Computed values

- AuAsTe (001) [Pnma], 8.6 Å film: DFT (r2SCAN) work function φ 5.11 eV
- CuRu2Sc3 [P4/mmm]: DFT (PBEsol) lowest optical-branch frequency at the BZ center (negative for an imaginary mode) 95.13 cm^-1
- ZnCo2Ge [P4/mmm]: BEEF-vdW average DOS within approximately ±0.4 eV of the Fermi level 0.604 states/eV per atom
- tetracalcium trialuminate (Ca4Al6O13) [I-43m], Ag_Ca center, 1 in 8: hybrid DFT (HSE06) calculated widest DOS gap near the Fermi level EF 3.831 eV, calculated ε(lowest unoccupied) − ε(highest occupied) 0.958 eV, total spin moment per cell 1 μ_B, largest atomic spin magnetic moment 0.443 μ_B
- TlOsOCl4 [C2/m]: rVV10 lowest optical-branch frequency at the BZ center (negative for an imaginary mode) 40.28 cm^-1
- ZnRhSr2 [R3m]: DFT (r2SCAN) unit cell dimension a 4.334 Å, cell length c 24.03 Å, ρ_calc 4.377 g cm⁻³, ⟨dNN⟩ 2.856 Å, minimum distance between any two atoms 2.502 Å
- FeOCl-type zirconium nitride chloride, freestanding sheet, 1 layer: DFT (LDA) calculated direct band gap 1.806 eV [expt.: bulk ZrNCl (R-3m): smallest direct gap = 3.4 eV (at an unstated temperature, by optical absorption)]
- B5P2AsBi2 [P1]: PET-MAD-S 1.6 (machine-learned potential) volume per atom 15.0 A^3/atom
- Hf3GaN [Cmcm], (110) surface, 12.7 Å film: HISS average DOS within approximately ±0.2 eV of the Fermi level 0.446 states/eV per atom
- CaSi2O5 [P-1], B_Si center (site 2 of 5), 1 in 8: DFT (r2SCAN) total spin moment per cell 1 μ_B, largest atomic spin magnetic moment 0.638 μ_B
- In2CrSe2S2 [Imma]: PET-OMat-S (machine-learned potential) volume per atom 24.2 A^3/atom
- Cu3Sr5 [Fmmm], neutral V_Sr center (4-fold site), 32-atom cell, Cu-rich: PET-OMat-S (machine-learned potential) ΔEf 0.19 eV
- IrLi2Na2O4 [C2/m]: DFT (PBEsol) elastic-constant Debye temperature TD 411.2 K
- FrNa2SbS4 [I-42m], Si substituting for Sb, 1 in 4: hybrid DFT (HSE06) (remark: doubtful: it includes the strain energy of another functional's geometry) substitutional energy -0.25 eV
- W2Co3Pt4 [C2/m]: HSEsol average DOS within approximately ±0.2 eV of the Fermi level 0.284 states/eV per atom, degree of spin polarisation around EF -36.32 %, largest atomic spin magnetic moment 1.860 μ_B
- InB4N4P [R3m]: hybrid DFT (HSE06) K0 235 GPa
- Y6SbP2S3 [C2/m], Te substituting for P, 25% Te: rev-vdW-DF2 average DOS within approximately ±0.4 eV of the Fermi level 0.360 states/eV per atom
- MgSc4Ag, (101) film, about 13 Å thick, with Zr for the outermost Sc: hybrid DFT (HSE06) calculated band gap 0.00 eV
- ZnIr3Sc2 (11-20) [P-3m1], 13.3 Å film: optB86b-vdW (remark: doubtful: it includes the strain energy of another functional's geometry) specific surface energy 2.19 J m⁻²
- Ba4OBr6 [P6_3mc], Y_Ba center (10-fold site), 1 in 16: DD-r2SCANH calculated widest DOS gap near the Fermi level EF 4.871 eV, calculated ε(lowest unoccupied) − ε(highest occupied) 1.864 eV, total spin moment per cell 1 μ_B, largest atomic spin magnetic moment 0.145 μ_B
- MoW3C4 [Imm2]: DFT (PBEsol) formation energy from the elements -0.24 eV atom⁻¹
- Cs2InF5 [P4/mmm], Rb substituting for Cs, 1 in 8: TM calculated widest DOS gap near the Fermi level EF 5.200 eV, calculated ε(lowest unoccupied) − ε(highest occupied) 5.200 eV
- aluminum nitride (AlN) [P4_2/mnm], (110)-oriented surface, 9.4 Å film: HSE12s calculated direct band gap 3.692 eV [expt.: AlN (F-43m): smallest direct gap = 5.93 eV (film, spectroscopic ellipsometry)]
- NaICl2 (10-10) [P6_3/mmc], 11.4 Å film: DFT (LDA) calculated band gap 1.32 eV